According to PBEsol+DMFT, Cr2MoVN4 (P3m1) has a largest lasting moment of a d shell in the paramagnet of 0.603 μB, a largest instantaneous moment of a d shell of 1.992 μB and a mass enhancement of the quasiparticles of 1.465.

According to r2SCAN, Ga3BP4 (R3m) (remark: without LO-TO splitting) has a highest zone-center phonon frequency of 724 cm⁻¹.

At the LDA level, Cd2Sn3O8 (C2/m) shows a calculated smallest direct gap of 1.228 eV.

At the rVV10 level, NS2O (P-1) (at 8 GPa) shows a lowest optical phonon at the zone centre (negative if imaginary) of 48.50 cm⁻¹.

According to HSE06+D3(BJ), Mg6TeS5 (Cm) has a calculated smallest direct gap of 3.389 eV.

According to HSE06, CoNiCuSn2 (P3m1) has a calculated band gap of 0.00 eV.

According to LDA, SnPbCd2SeTe3 (Pm) (remark: doubtful: it includes the strain energy of another functional's geometry) has a formation energy of -0.27 eV per atom.

According to r²SCAN+D3(BJ), P8Se3S (P1) has a volume of 23.2 Å³ per atom.

According to GW (G0W0 from r²SCAN), MgZnO2 (P-4m2) has a calculated band gap of 4.13 eV. When Mg0.5Zn0.5O (alloy) is measured, the band gap is 4.5 eV (film, metastable solid solution).

At the r2SCAN level, RbAuC2 (P4/mmm) (-4.5% uniaxial strain along [001]) shows a calculated band gap of 1.80 eV.

At the r2SCAN level, CsMgAs (C2/m) shows a density of 3.711 g/cm³, a mean distance to the nearest neighbour of 3.024 Å, a lattice constant a of 19.68 Å, a lattice constant b of 4.573 Å, a lattice constant c of 4.616 Å and a β of the conventional cell of 90.09 °.

At the PBEsol level, Cd4PbSTe4 (R3m) shows a mean electron effective mass of 0.19 electron masses.

At the HSE06+D3 level, TeAsI (P6_3mc) shows a calculated smallest direct gap of 1.609 eV.

At the HSE06 level, Ca2Au2AsBi (P3m1) shows a lowest optical phonon at the zone centre (negative if imaginary) of 46.90 cm⁻¹.

According to PBEsol, In4PSb3 (P3m1) has a volume of 32.2 Å³ per atom.

At the AM05 level, CsF2 (I4/mmm) (+3.6% shear strain between [110] and [001]) shows a density of states within about 0.2 eV of the Fermi level of 0.592 states/eV per atom and a mean Fermi velocity of 3.944 10⁵ m/s.

According to PBEsol, VMo2S3Se3 (P3m1) (remark: doubtful) has a density of states within about 0.2 eV of the Fermi level of 0.471 states/eV per atom and a largest spin moment on one atom of 0.740 μB.

At the r2SCAN level, Y2AsSe (Pmmn) shows a bulk modulus of 81 GPa.

According to HSE06, BaAuAl6 (P4/mmm) has a calculated band gap of 0.00 eV.

According to SevenNet-l3i5 (machine-learned potential), AgCu2SbS4 (I-42m) has a bulk modulus of 64 GPa.

According to r²SCAN+rVV10, CdGa2O4 (Fd-3m) (on the lattice of ZnGa2O4) has a calculated band gap of 2.94 eV. In experiments on unstrained CdGa2O4 (Fd-3m), the band gap is 3.5 eV (powder, diffuse reflectance).

At the r2SCAN level, Na2CaCl4 (Cmmm) shows a density of 2.077 g/cm³, a mean distance to the nearest neighbour of 2.753 Å, a lattice constant a of 7.917 Å, a lattice constant b of 11.41 Å, a lattice constant c of 4.033 Å and a mean distance from the Ca site to its 6 nearest neighbours of 2.726 Å.

At the rev-vdW-DF2 level, TaAgAl (Imma) (remark: doubtful: it includes the strain energy of another functional's geometry) shows a formation energy of 0.01 eV per atom.

According to PBEsol, TaRe (Pm-3m) (remark: without LO-TO splitting) has a highest zone-center phonon frequency of 170 cm⁻¹.